DFT results

PET-OMat-S (machine-learned potential) predicts that Bi_Sb in tetragonal LaSbTe (space group P4/nmm, tetragonal) (site fraction 1/8) has a substitution energy of 0.22 eV.
PET-MAD-S 1.6 (machine-learned potential) predicts that HfSiC2 (space group P63mc) has a V/N of 13.1 Å³/atom.
DFT-PBEsol gives the (100) face of monoclinic ordered Sc0.8In0.2N (space group C2/m, monoclinic) (4.6 Å thick film) a surface energy per unit area of 3.38 J/m2.
PBE+D3(BJ) predicts that MoNbS4 (space group P-6m2) (under -1.2% of biaxial strain in the (0001) plane) has a cell parameter a of 3.187 Å and a c of 12.00 Å.
DFT (LDA) predicts that neutral V_Pt in orthorhombic Ir7Pt (space group Cmmm, orthorhombic) (supercell of 32 atoms) has a DOS within ~0.4 eV of E_F of 1.046 states/eV per atom.
In experiments on bulk Li2GeO3 (Cmc21), the optical gap is 6.0 eV. HSE06@PBE predicts that the (100) face of orthorhombic Li2GeO3 (space group Cmc21, orthorhombic) (9.6 Å thick film) has a calculated smallest direct gap of 5.608 eV.
DFT-PBE gives orthorhombic FeCoNi2B2 (space group Fmm2, orthorhombic) a total magnetic moment per atom of 0.53 Bohr magnetons per atom.
DFT-PBEsol gives Ga_Ge in trigonal GeSi2C2Sn (space group P3m1, trigonal) (site fraction 1/4) a DOS within ~0.4 eV of E_F of 0.130 states/eV per atom.
DFT-r2SCAN gives Zn_Ga in L12 Fe3Ga (25% Zn substitution) a DOS within ~0.4 eV of E_F of 0.452 states/eV per atom, a DOS spin polarization near E_F of -52.52 %, a net μ_spin per cell of 29.2 μ_B and a largest atomic spin magnetic moment of 2.557 μ_B.
DFT-PBE predicts that the (100) surface of rutile VO2 (space group P42/mnm) (9.2 Å film) has a nearest-neighbor distance averaged over all atoms of 1.843 Å, a slab thickness d between the centres of the outermost atoms of 8.849 Å and a shortest nearest-neighbor distance of 1.756 Å.
DFT-r2SCAN predicts that cubic ordered Na0.75Li0.25H (space group Pm-3m, cubic) has an electron effective mass of 0.63 m0.
PBE+D3(BJ) predicts that neutral V_Cd (site 2 of 2) in trigonal Cd2HgSe3 (space group P3m1, trigonal) (24 atoms per supercell, pure elements as reference) (remark: doubtful: it includes the strain energy of another functional's geometry) has a formation energy of 3.05 eV.
DFT (LDA) predicts that a sheet of InGa2Se3 (space group Cm) (1 layer) has a calculated smallest direct gap of 1.701 eV.
DFT-PBE predicts that neutral V_Al (site 1 of 3) in rhombohedral GaAl5N6 (space group R3, rhombohedral) (supercell of 48 atoms) has an average outward displacement of the defect's nearest neighbors of 0.218 Å and a largest atomic shift in the host crystal of 0.225 Å.
DFT-r2SCAN predicts that Ta_W (site 3 of 3) in monoclinic ordered W0.6Mo0.4N (space group Cm, monoclinic) (11.1% Ta substitution) has a DOS within ~0.4 eV of E_F of 0.494 states/eV per atom.
DFT-PBE gives the (10-10) face of trigonal Ti4Al2CN (space group P-3m1, trigonal) (13.0 Å thick film) a vacuum work function of 3.47 eV.
DFT-PBE predicts that monoclinic YScAl4N6 (space group Cm, monoclinic) has a V/N of 10.2 Å³/atom.
DFT-PBEsol predicts that neutral V_Se in a sheet of HfSeTe (supercell of 36 atoms) has a thickness excluding van der Waals radii of 3.571 Å, an average outward displacement of the defect's nearest neighbors of 0.434 Å and a largest atomic shift in the host crystal of 0.434 Å.
DFT-PBEsol gives a neutral S-on-Se antisite in a sheet of TiSSe (36-atom cell) a calculated E_gap (HOMO-LUMO) of 0.000 eV.
DFT-PBE predicts that the (10-10) surface of Hf2CrN3 (space group P-3m1) (11.0 Å film) has a vacuum work function of 3.78 eV.
DFT-PBE predicts that monoclinic Sn2Ge2TeSe3 (space group Cm, monoclinic) has a formation energy from the elements of -0.28 eV per atom.
DFT-PBE predicts that a two-dimensional (2D) nanosheet of monoclinic ordered WSe1.5S0.5 (space group Cm, monoclinic) (2 ML) (remark: doubtful) has an electron affinity (EA) of 3.47 eV.
DFT-PBE predicts that Nb_Zr in rhombohedral Zr2CN (space group R-3m, rhombohedral) (site fraction 1/14) has a DOS within ~0.4 eV of E_F of 0.265 states/eV per atom.
DFT-PBEsol gives the (11-20) face of rhombohedral GaAl3P3As (space group R3m, rhombohedral) (9.7 Å thick film) a calculated smallest direct gap of 1.138 eV.
RPBE gives orthorhombic HfB2 (space group Cmmm, orthorhombic) a DOS within ~0.4 eV of E_F of 0.094 states/eV per atom.
PBE+D3(BJ) predicts that a two-dimensional (2D) nanosheet of Bi2Te3-type In2Te3 (1L) has a nearest-neighbor distance averaged over all atoms of 2.933 Å, a thickness excluding van der Waals radii of 7.096 Å and a cell parameter a of 4.194 Å.
DFT-PBE gives neutral V_O (next to 4 Ga) in trigonal ScGa3O6 (space group P-3m1, trigonal) (supercell of 30 atoms) a calculated largest spacing between adjacent energy levels near the Fermi level of 1.412 eV and a calculated E_gap (HOMO-LUMO) of 1.412 eV.
Measurements on AlN (phase not stated) find an electron affinity of 1.9 eV (clean surface, approximate). PBEsol+D3 predicts that the (110) face of 3C-AlN (4.7 Å thick film) has an electron affinity (EA) of 3.66 eV.
rev-vdW-DF2 gives In_Mo in hexagonal NbMoSe2Te2 (space group P-6m2, hexagonal) (site fraction 1/4) (remark: doubtful: the average over energy may be far from the value at the Fermi level itself, and can even change the other way) a DOS within ~0.4 eV of E_F of 0.546 states/eV per atom.
MS2 gives MoSi2-type CuZr2 a DOS within ~0.2 eV of E_F of 0.564 states/eV per atom and a mean carrier speed at the Fermi energy of 4.192 10⁵ m/s.
DFT-PBE predicts that neutral H_i in trigonal Te (space group P3121, trigonal) (27 atoms per supercell, pure elements as reference) has a formation energy of 0.93 eV.
DFT-PBE predicts that the (11-20) face of ferroelectric LiNbO3 (7.7 Å thick film) has an ionization energy of 7.31 eV.